First-principles data

PtSc (#221), on the lattice of ScAg by DFT-PBEsol -> orientationally averaged unscreened plasma frequency 6.796 eV, mean ρ0 × λ over crystal directions 8.001 10⁻¹⁶ Ω m²
HfSSe (C2/m) by PET-OMAD-S+D3(BJ) (machine-learned potential) -> volume 21.5 Å³/atom
Sn6Mn6Mg (#191), spins alternating (10-11) planes by DFT-PBE -> calculated band-gap energy 0.00 eV
Ga3AlO6 (#8), +0.75% biaxial strain in the (001) plane by GFN1-xTB (tight binding) -> volume 11.2 Å³/atom
KMnF3 (P4/mmm) by DFT-PBEsol -> max. atomic spin moment ms 4.114 μB [expt.: KMnF3 (Pnma): ordered moment 4.8 μB (for Mn, 10 K, neutron powder diffraction)]
AuPd (#166), +0.8% biaxial strain in the (0001) plane by PET-MAD-S 1.6 (machine-learned potential) (remark: without LO-TO splitting) -> highest optical phonon frequency at Γ 189 1/cm
CrAgNaO3 (#70) by PBE+U -> volume 11.6 Å³/atom
ZnCd2Te3 (#119) by DFT (LDA) -> lowest optical-branch frequency at the BZ center (negative for an imaginary mode) 29.44 1/cm
Al7ScN8 (#8) by DFT-PBEsol (remark: doubtful) -> harmonic mean of the directional hole effective masses 0.781 m₀
PtCoLa2Si2 (#59) by DFT-PBE -> formation energy from the elements -0.83 eV per atom
ScLaBiFeO6 (R3), +2.4% biaxial strain in the (0001) plane, other dimensions held by DFT-PBEsol (remark: doubtful) -> CBM effective mass 4.67 m₀
ScInO3 (#12) by DFT-HSE06 -> calculated Eg (direct) 4.604 eV